[DFT-PBEsol] Co2PtSi6 (P-3m1): density of states within about 0.2 eV of the Fermi level = 0.254 states/eV per atom
[SevenNet-l3i5 (machine-learned potential)] MgZrRuAl (F-43m) (remark: without LO-TO splitting): top optical phonon = 315 cm-1
[SevenNet-0 (machine-learned potential)] RuNiSi4 (R-3m): energy of formation = -0.40 eV/atom
[PET-MAD-S 1.6 (machine-learned potential)] SnSi5C6 (P3m1) (remark: without LO-TO splitting): top optical phonon = 932 cm-1
[DFT (LDA)] Pb3ZrTi2O9 (Cmmm): mean electron mass = 0.65 m_e
[DFT (LDA)] Mg3Hg3Zn2Se8 (Cmm2): mean electron mass = 0.07 m_e
[HSE06@PBE] ZrPtS2Se2, sheet: calculated band gap = 1.35 eV
[SevenNet-l3i5 (machine-learned potential)] CuNi2O3 (C2/m) (remark: without LO-TO splitting): top optical phonon = 476 cm-1
[PBE+D3(BJ)] AuTlCl4 (C2/m): mean distance from the Tl site to its 6 nearest neighbours = 2.647 Å
[SCAN] Ba2Ge2Se3Te3 (Cm): density of states within about 0.2 eV of the Fermi level = 0.303 states/eV per atom
[PBE+D3(BJ)] LiAlI4 (Pban): density = 4.045 g/cm³, mean distance to the nearest neighbour = 2.596 Å
[SevenNet-l3i5 (machine-learned potential)] Hf2NbVN4 (C2/m): energy of formation = -1.38 eV/atom
[MS2] GaAlAsSb (R3m) (remark: doubtful: it includes the strain energy of another functional's geometry): energy of formation = -0.26 eV/atom
[PET-OMAD-S (machine-learned potential)] InBP2 (R3m): volume = 17.8 Å³/atom
[DFT (LDA)] Mg2Y (P6_3/mmc): volume = 24.7 Å³/atom
[PET-OMat-S+D3(BJ) (machine-learned potential)] TiO2 (P42/nmc): volume = 9.9 Å³/atom; vs measured: TiO2 (P42/mnm): volume 10.41 Å³/atom (diffraction)
[DFT-PBE] Ba2GaSbO6 (P4/mmm): density = 6.786 g/cm³, mean distance to the nearest neighbour = 2.166 Å, lattice constant a = 4.058 Å, lattice constant c = 8.352 Å, mean distance from the Sb site to its 5 nearest neighbours = 2.008 Å
[DFT-PBE] Lu6AuCd (Pm-3), at 6 GPa: density of states within about 0.2 eV of the Fermi level = 1.119 states/eV per atom
[MACE-MPA-0 (machine-learned potential)] MnFe (P4/mmm), +0.8% uniaxial strain along [001] (remark: without LO-TO splitting): top optical phonon = 134 cm-1
[r2SCAN+D3(BJ)] InGaSe2 (R3m), +2% biaxial strain in the (0001) plane: calculated band gap = 0.37 eV
[EAM (force field)] NiCuAl (P3m1) (remark: doubtful: it relaxed to a cell whose proportions differ from the given one's by over 8%; without LO-TO splitting): top optical phonon = 250 cm-1
[r2SCAN+SOC] Zr3HfO8 (P4/mmm), at 4.5 GPa: volume = 10.8 Å³/atom
[rigid-ion Morse (force field)] MgZnAl4O8 (Cm), -0.75% biaxial strain in the (001) plane: energy relative to the unstrained cell = 0.640 meV/atom, mean in-plane stress, positive in tension = -1.442 GPa
[PET-OMat-S (machine-learned potential)] CsLiCdF4 (P4/mmm): volume = 21.1 Å³/atom